Simulation summary

ZrAuIn(11-20) surface in P63/mmc, no. 194, 7.2 Å thin film by HSE (remark: doubtful: it includes the strain energy of another functional's geometry) → γ_surf 1.40 J/m2
Sc3Hf2NbN6(010) surface in C2/m, no. 12, 9.4 Å thin film by GGA-PBEsol → vacuum work function 2.94 eV
ordered GaTe0.5Se0.25S0.25, free-standing 2D crystal by PBEsol+D3 → valence band maximum below the vacuum level 5.45 eV
Li2SnF6(001) surface in P42/mnm, no. 136, 13.8 Å thin film by HSE → calculated E_g (direct) 7.780 eV
V3S4(010) surface in C2/m, no. 12, 6.4 Å thin film by MACE-MPA-0 (machine-learned potential) (remark: not the ground state; doubtful: this method may have relaxed the cell to another structure than the given one) → γ_surf 0.86 J/m2
CdI2-type SnSe2 by B3LYP → calculated maximum bandgap in the neighbourhood of the Fermi energy 1.641 eV, calculated gap between the highest occupied and lowest unoccupied levels 1.641 eV; vs lab value: band gap = 1.02 eV
weissbergite (TlSbS2), (100) facet, 8.6 Å thin film by sX-LDA → valence band maximum below the vacuum level 5.47 eV
SrLaIr in P3m1, no. 156, cerium on the lanthanum site, sublattice concentration 1/9 by mBEEF (remark: doubtful: it includes the strain energy of another functional's geometry) → energy of substitution 0.27 eV
SrCo2Ga5 in Immm, no. 71 by GGA-PBEsol → DOS within ~0.2 eV of E_F 0.591 states/eV per atom, polycrystalline shear modulus in the Voigt-Reuss-Hill approximation 42.06 GPa, Hill-averaged Young's modulus 106.1 GPa, Poisson's ratio from the Hill-averaged bulk and shear moduli 0.262, speed of sound (longitudinal, polycrystalline) 4.371 km s⁻¹, S-wave velocity of the polycrystalline material 2.484 km s⁻¹
CaMg2Cu4(100) surface in I4/mmm, no. 139, 6.6 Å thin film by SG4 (remark: doubtful: it includes the strain energy of another functional's geometry) → γ_surf 1.30 J/m2
Zr3GeO(100) surface in Cmcm, no. 63, 7.0 Å thin film by LDA (remark: doubtful: it includes the strain energy of another functional's geometry) → γ_surf 2.11 J/m2
Sr2OsH6 in Fm-3m, no. 225 by AM05 → calculated E_g (direct) 2.504 eV
Ti4CN3 in P2/c, (110) surface, 7.6 Å film by MACE-MPA-0 (machine-learned potential) → γ_surf 2.35 J/m2
LaVO4(001) surface in I41/a, no. 88, 5.9 Å thin film by r²SCAN → calculated band gap E_g 3.71 eV; vs lab value: bulk LaVO4 (monoclinic monazite, P21/c): band gap = 3.5 eV (powder)
ordered Cd0.25Zn0.25Hg0.5S0.25Te0.75 in Amm2, no. 38 by r²SCAN → average volume per atom 31.1 Å³/atom
Hf4AlC2Se in P-6m2, neutral Se vacancy, 32-atom cell by vdW-DF-cx → DOS within ~0.4 eV of E_F 0.295 states/eV per atom